Calculated properties

As measured, TbN (Fm-3m) has a formation enthalpy of -332 kJ/mol (rock salt). Within SCAN, TbN (Fm-3m) is found to have a ΔEf of -1.93 eV atom⁻¹. Measurements on Y2S3 (P21/m) find a formation enthalpy of -1180 kJ/mol (298 K). Within RPBE, δ-Y₂S₃ is found to have a ΔEf of -2.04 eV atom⁻¹. Experiment gives Zr2Ga (I4/mcm) a formation enthalpy of -160.2 kJ/mol (powder, high-temperature direct synthesis calorimetry). Zr₂Ga (I4/mcm) was studied in revTPSS, where its ΔEf equals -0.55 eV atom⁻¹. Th3P4-type Nd₃Te₄ was studied in RPBE, where its ΔEf equals -1.39 eV atom⁻¹. Fe2P-type Pt2Ge (P-62m) was studied in BEEF-vdW, with its ensemble's spread, where its ΔEf equals -0.34 eV atom⁻¹. In the lab, GeO2 (P3121) shows a formation enthalpy of -537.6 kJ/mol (hexagonal). Within BEEF-vdW, with its ensemble's spread, alpha-quartz GeO₂ (P3₁21) is found to have a ΔEf of -1.59 eV atom⁻¹. RbCu₂VS₄ (Ama2) was studied in HSE, where its ΔEf equals -0.95 eV atom⁻¹. Within r2SCAN+D3, L12 LaPd₃ (Pm-3m) is found to have a ΔEf of -0.82 eV atom⁻¹.